Crystal; Symmetry; System; Functional; Volume [Å³ per atom]; experimental value
koutekite (Cu5As2); -; -; r2SCAN; 13.4; volume 13.57 Å³/atom (diffraction)
NiAs-type CrSe; -; -; r²SCAN+rVV10; 19.0; volume 17.69 Å³/atom (diffraction)
Th2Ru5B4 (thorium ruthenium boride); Fmmm; -; r2SCAN; 14.1; -
AlBa4SbO8; Cmmm; -; r2SCAN; 15.3; -
LiTl4Cl5; P4/m; -; r²SCAN+rVV10; 26.5; -
TlTiF6 (thallium titanium fluoride); R-3; -; r2SCAN; 15.2; -
Zr2Be2S; P-6m2; -; r2SCAN; 15.4; -
CuV2O6 (copper vanadium oxide); P-1; -; r²SCAN+U; 12.3; -
Cs3AgTe2 (cesium silver telluride); R-3c; -; r²SCAN+rVV10; 51.7; -
O; R-3; -; r²SCAN+D4; 12.3; -
Ta4OsSiB2; I4/mcm; -; PBE; 13.5; -
CsTaSe3 (cesium tantalum selenide); P63/mmc; -; r²SCAN+rVV10; 29.7; -
V3Co2N (vanadium cobalt nitride); P4132; -; PBEsol; 10.5; -
BeMnAl2O6 (beryllium manganese aluminum oxide); P-1; -; r2SCAN; 8.5; -
AgBiSnSe3 (silver bismuth tin selenide); P3m1; -; HSEsol; 24.8; -
Cs3V2Br9 (cesium vanadium bromide); P-3m1; -; r²SCAN+U+rVV10; 31.9; -
Ru2SiB2; I4/mmm; -; r2SCAN; 10.6; -
AgAl2Cl7 (silver aluminum chloride); C2; -; r²SCAN+rVV10; 28.1; -
LaHfSbO6; P6322; -; r2SCAN; 14.5; -
BaFeNiAs2 (barium iron nickel arsenide); I-4m2; without spin polarization; r2SCAN; 19.6; -
KAgSe; P4/nmm; -; r²SCAN+rVV10; 25.4; volume 25.84 Å³/atom (diffraction)
Y3Au3Sb4 (yttrium gold antimonide); I-43d; -; r²SCAN+rVV10; 24.0; volume 23.66 Å³/atom (diffraction)
Cs2MnVF6; P4/mmm; -; r²SCAN+U; 16.0; -
NiO (nickel oxide); P63/mmc; -; r²SCAN+U; 9.2; NiO (Fm-3m): volume 9.11 Å³/atom (diffraction)